Simulation summary

TaN (space group P6_3/mmc) was studied in DFT-PBEsol, where its Debye temperature derived from elastic moduli equals 583.2 K.

Within DFT-PBEsol, chalcopyrite GaAgSe2 (+0.8% uniaxial deformation along [100]) is found to have an energy relative to the unstrained structure of 0.166 meV atom⁻¹ and a uniaxial stress σ (positive in tension) of 0.286 GPa.

Within DFT (LDA), CoSc3BC3 (space group Cm) (+1.5% uniaxial deformation along [100]) is found to have a DOS near EF (about ±0.2 eV) of 0.422 states/eV per atom, an energy relative to the unstrained structure of 1.945 meV atom⁻¹ and a uniaxial stress σ (positive in tension) of 4.238 GPa.

Within MACE-MPA-0 (machine-learned potential), Ni7PdSi8 (space group Pm) (biaxial ε∥ = +0.5%, (010) plane) is found to have an energy relative to the unstrained structure of 0.251 meV atom⁻¹ and a mean biaxial stress (tension positive) of 0.651 GPa.

Ru3PdGeSi3 (space group Pm) was studied in DFT-PBEsol, where its mass density equals 8.501 g/cm³, its average nearest-neighbor distance ⟨dNN⟩ equals 2.430 Å, its a equals 5.735 Å, its unit cell dimension b equals 3.021 Å, its c lattice constant equals 6.387 Å and its cell angle beta (conventional cell) equals 90.24 deg.

Within PET-MAD-S 1.6 (machine-learned potential), ordered Sc0.5In0.5N (space group R-3m) (+1.6% uniaxial deformation along [0001]) is found to have an atomic volume of 12.0 Å3/atom.

AgAl (space group P-6m2) (+0.8% biaxial strain in the (0001) plane) was studied in DFT-PBE, where its lowest zone-centre optic mode frequency (negative when imaginary) equals 124.7 cm-1.

HfTi4S5Se5 (space group P3m1) was studied in PBE+D3(BJ), where its a equals 3.467 Å, its c lattice constant equals 28.66 Å, its mass density equals 5.149 g/cm³ and its average nearest-neighbor distance ⟨dNN⟩ equals 2.490 Å.

Within DFT-r2SCAN, matlockite-type SrFBr (space group P4/nmm) (-2% uniaxial strain along [110]) is found to have an electron effective mass of 0.52 m₀.

Within optB88-vdW, aphthitalite (K1.5Na0.5SO4) (biaxial ε∥ = -1.2%, (10-10) plane) is found to have an atomic volume of 14.1 Å3/atom. Experimentally, unstrained K1.5Na0.5SO4 (P-3m1) has a volume of 14.59 Å³/atom (diffraction).

Within DFT-PBEsol, NaLaS2 (space group R-3m) (on the lattice of NaLuS2) is found to have an electron effective mass of 0.47 m₀.

Within DFT-PBE, CuPt-ordered Ga0.5Al0.5As (biaxial ε∥ = +3.6%, (0001) plane) is found to have an a of 4.206 Å, a c lattice constant of 19.58 Å, a mass density of 4.094 g/cm³, an average nearest-neighbor distance ⟨dNN⟩ of 2.491 Å, a minimum first-shell distance around Ga of 2.498 Å and a first-shell Ga bond distance (max.) of 2.553 Å.

K4Ni3ZnF12 (space group Im-3m) was studied in DFT-r2SCAN, where its magnetization M equals 0.10 Bohr magnetons per atom.

zinc-blende Si0.5Ge0.5 (biaxial ε∥ = -1.6%, (001) plane) was studied in PET-MAD-S 1.6 (machine-learned potential), where its atomic volume equals 21.0 Å3/atom.

Within rVV10, InBN2 (space group C2/m) is found to have a mass density of 5.450 g/cm³, an average nearest-neighbor distance ⟨dNN⟩ of 1.632 Å, an a of 12.69 Å, a unit cell dimension b of 2.823 Å, a c lattice constant of 5.635 Å and a cell angle beta (conventional cell) of 112.0 deg.

Within DFT-PBEsol, K2PbCuBr6 (space group Fm-3m) is found to have a formation energy per atom of -1.15 eV per atom.

Within DFT-PBEsol, CaSc2S4 (space group I4_1/amd) (using the Lu2CaS4 cell parameters) is found to have a calculated smallest valence-to-conduction band gap at the same k-point of 1.905 eV.

cubic antiperovskite PdCu3N was studied in DFT-PBE, where its DOS near EF (about ±0.2 eV) equals 0.094 states/eV per atom.

Within PBE+D3(BJ), ordered In0.5Ga0.5S0.25Se0.75 (space group P3m1) is found to have an atomic volume of 26.1 Å3/atom.

Cs2PbSnF6 (space group P4/mmm) was studied in DFT-PBEsol, where its reciprocal of the direction-averaged inverse hole effective mass equals 0.262 m₀.

AlCdIr4B4 (space group C2/m) was studied in DFT-PBEsol, where its mass density equals 13.53 g/cm³, its average nearest-neighbor distance ⟨dNN⟩ equals 2.240 Å, its a equals 12.96 Å, its unit cell dimension b equals 2.920 Å, its c lattice constant equals 6.367 Å and its cell angle beta (conventional cell) equals 104.2 deg.

Within revTPSS, Re2Nb (space group I4/mmm) is found to have a calculated E_gap of 0.00 eV.

CsPbCl3 (space group Pm-3m) (on the lattice of CsPbBr3) was studied in HSE06@PBE, where its calculated E_gap equals 3.36 eV.

Within BLYP, Sr2BaCl6 (space group P-6) (remark: doubtful) is found to have a reciprocal of the direction-averaged inverse hole effective mass of 1.401 m₀.